LaIr2Ge2 (P4/nmm): calculated and measured properties

Superconducting temperature: expt.: 1.5 K | calculated: anisotropic Eliashberg theory in r²SCAN 1.9 K; isotropic Eliashberg theory in r²SCAN 1.8 K; Eliashberg theory (on r²SCAN's linear response, with PBEsol's spin-orbit correction), by isotropic Eliashberg theory 1.3 K